{"formula": "VWS3Se", "sg": "P3m1", "xc": "HSE06+D3(BJ)", "formation energy [eV per atom]": -0.98}
{"formula": "PtHfSr2O6", "sg": "Fm-3m", "case": "2.5 GPa", "xc": "GGA-PBEsol", "median energy of the optical transitions [eV]": 7.142}
{"formula": "PdWV6", "sg": "I4/mmm", "xc": "GGA-PBEsol", "bulk modulus [GPa]": 223}
{"formula": "Sn3GaAg2Ca2", "sg": "Cm", "case": "0.5 GPa", "xc": "HSE", "calculated band gap [eV]": 0.00}
{"formula": "ScAl2GaN4", "sg": "Cmmm", "xc": "B1WC", "calculated smallest direct gap [eV]": 3.491}
{"formula": "post-aragonite calcium carbonate", "xc": "LDA", "remark": "doubtful", "hole mass (harmonic mean over directions) [m_e]": 1.380}
{"formula": "LiAs3O8", "sg": "C2/m", "xc": "r²SCAN", "density [g/cm³]": 4.321, "mean distance to the nearest neighbour [Å]": 1.721, "lattice constant a [Å]": 7.901, "lattice constant b [Å]": 5.285, "lattice constant c [Å]": 6.635, "β of the conventional cell [°]": 93.62}
{"formula": "Ta3Si5C8", "sg": "P3m1", "xc": "PET-OMat-S (machine-learned potential)", "shear modulus (Hill average) [GPa]": 99.14, "Young's modulus (Hill average) [GPa]": 253.9, "elastic constant C11 [GPa]": 358.8, "elastic constant C12 [GPa]": 95.37, "elastic constant C13 [GPa]": 109.0, "elastic constant C33 [GPa]": 394.2}
{"formula": "FeSi-type ruthenium monosilicide", "sg": "P2_13", "case": "under uniaxial strain of +2.4% in the [110] direction", "xc": "N12-SX", "calculated smallest direct gap [eV]": 0.898, "experiment": "unstrained RuSi (P213): band gap = 0.26 eV (electrical transport)"}
{"formula": "CdNi4Y", "sg": "F-43m", "case": "(001) biaxial strain, ε = -1%", "xc": "PET-OMat-S (machine-learned potential)", "energy relative to the unstrained cell [meV/atom]": 1.826, "mean in-plane stress, positive in tension [GPa]": -2.059}
{"formula": "A15 AuNb3", "case": "(001) biaxial strain, ε = -3.6%", "xc": "PBEsol+DMFT", "largest lasting moment of a d shell in the paramagnet [μB]": 0.195, "largest instantaneous moment of a d shell [μB]": 1.752, "mass enhancement of the quasiparticles": 1.151}
{"formula": "AuIrRh2Mg4", "sg": "R-3m", "xc": "HSE", "remark": "doubtful: it includes the strain energy of another functional's geometry", "formation energy [eV per atom]": -0.60}
{"formula": "Sn2CdPb2S5", "sg": "R-3m", "case": "(0001) plane strained biaxially by +1%, remaining dimensions unchanged", "xc": "HSE", "calculated smallest direct gap [eV]": 0.703, "energy relative to the unstrained cell [meV/atom]": 1.876, "mean in-plane stress, positive in tension [GPa]": 1.331}
{"formula": "CFN", "sg": "Pmmn", "case": "1.5 GPa", "xc": "HSE06+D3", "lattice constant a [Å]": 3.584, "lattice constant b [Å]": 4.836, "lattice constant c [Å]": 5.188, "density [g/cm³]": 1.663, "mean distance to the nearest neighbour [Å]": 1.187, "mean distance from the F site to its first shell of neighbours [Å]": 1.254}
{"formula": "MnLa3Sb5", "sg": "P6_3/mcm", "case": "constrained to the La3TiSb5 lattice", "xc": "GGA-PBEsol", "mean distance to the nearest neighbour [Å]": 2.981, "mean distance from the Mn site to its 8 nearest neighbours [Å]": 2.865}
{"formula": "AuBa2N", "sg": "Cmcm", "xc": "MACE-MPA-0 (machine-learned potential)", "lowest optical phonon at the zone centre (negative if imaginary) [cm⁻¹]": 23.76}
{"formula": "SnAuAg4Sb2", "sg": "P-4m2", "xc": "PET-MAD-S 1.6 (machine-learned potential)", "lowest optical phonon at the zone centre (negative if imaginary) [cm⁻¹]": 25.06}
{"formula": "In2Bi2BaO7", "sg": "R32", "xc": "HSE", "calculated band gap [eV]": 4.26}
{"formula": "Pb4Ir3", "sg": "R-3m", "case": "constrained to the Ir3Sn4 lattice", "xc": "r²SCAN", "calculated band gap [eV]": 0.00}
{"formula": "CsOsF6", "sg": "R-3m", "case": "+1% uniaxial strain along [1-100], other dimensions held", "xc": "AM05", "largest spin moment on one atom [μB]": 1.954, "energy relative to the unstrained cell [meV/atom]": 0.141, "uniaxial stress, positive in tension [GPa]": 0.236}
{"formula": "RuPN", "sg": "Pmn2_1", "case": "Pmn21 ordering", "xc": "r²SCAN", "lattice constant a [Å]": 2.800, "lattice constant b [Å]": 4.546, "lattice constant c [Å]": 5.429, "density [g/cm³]": 7.019, "mean distance to the nearest neighbour [Å]": 1.824}
{"formula": "Zn2Ga2N2SO", "sg": "Pm", "xc": "PBE0-1/3", "calculated band gap [eV]": 2.86}
{"formula": "y-yttrium pyrosilicate", "xc": "r²SCAN", "volume [Å³ per atom]": 12.9, "experiment": "volume = 12.79 Å³/atom (diffraction)"}
{"formula": "V5TaC4", "sg": "P4/m", "xc": "r²SCAN", "volume [Å³ per atom]": 9.8}